Calculated properties

According to r2SCAN meta-GGA, Rb4HCl2Br in P2/m has a lowest optical phonon at the zone centre (negative if imaginary) of 36.20 cm⁻¹. At the r2SCAN meta-GGA level, O6 Pb1 Ta2 in C2/m, #12 shows a highest zone-centre vibration of the computed cell of 838.3 cm⁻¹. At the PET-MAD-S 1.6+D3(BJ) (machine-learned potential) level, Ca6 S5 in C2/m, #12 shows a bulk modulus of 53 GPa. At the DFT-LDA level, Li1 Ni1 Si1 Y1 in F-43m, #216 (lattice fixed to that of LiYPdSi) shows a magnetic moment of 0.00 μB per atom. At the DFT (PBEsol) level, Co1 Zn1 Zr1 in Cmcm, #63 shows an elastic Debye temperature of 397.4 K. According to r2SCAN meta-GGA, ilmenite-type ZnSiO3 in R-3 has a lowest optical phonon at the zone centre (negative if imaginary) of 147.6 cm⁻¹, a mean electronic relative permittivity of 3.539, a long-wavelength refractive index (mean over directions) of 1.881 and a birefringence (extraordinary less ordinary index) of 0.025. Measurements on ZnSiO3 (amorphous) find a refractive index of 1.65 (at 589 nm). At the PET-MAD-S 1.6 (machine-learned potential) level, Mg4 S2 Se3 Zn1 in Imm2, #44 (+0.75% isotropic strain within the (001) plane) shows a volume of 24.2 Å³ per atom. According to HSE06 hybrid DFT, MgZnSi2Sb3P in P1 (-1.6% uniaxial strain along [001]) has a calculated band gap of 1.18 eV. At the r2SCAN+D3(BJ) level, C1 Se2 Ta1 V1 in P3m1, #156 (-0.75% isotropic strain within the (11-20) plane) shows a volume of 15.8 Å³ per atom. At the HSE06 hybrid DFT level, Ga1 In1 P1 Sb1 in R3m, #160 (lattice fixed to that of InGaAsSb) shows a calculated band gap of 0.00 eV. According to optPBE-vdW, Pt3 Tl1 in Pm-3m, #221 has a formation energy of 0.00 eV per atom. According to DFT-LDA, B3 Ti1 in C2/m, #12 has a density of states within about 0.2 eV of the Fermi level of 0.206 states/eV per atom. At the HSE06 hybrid DFT level, Ni2In-type Mg2Sn in P63/mmc (remark: doubtful: it includes the strain energy of another functional's geometry) shows a formation energy of -0.02 eV per atom. Experimentally, Mg2Sn (Fm-3m) has a formation enthalpy of -76.57 kJ/mol, or -0.2645 eV/atom. At the SevenNet-l3i5 (machine-learned potential) level, La2 Mg1 in C2/c, #15 (remark: doubtful: it relaxed to a cell whose proportions differ from the given one's by over 8%) shows a volume of 32.4 Å³ per atom. At the DFT (PBEsol) level, Hg1 In2 Y6 Zn3 in I4mm, #107 shows a longitudinal speed of sound in a polycrystal of 4.074 km/s, a transverse speed of sound in a polycrystal of 2.236 km/s and an elastic Debye temperature of 258.9 K. According to PET-OMAD-S (machine-learned potential), Au2 Y3 in Cmmm, #65 has a volume of 25.5 Å³ per atom. Measurements on Au2 Y3 (P4/mbm) find a volume of 25.38 Å³/atom (293 K, diffraction).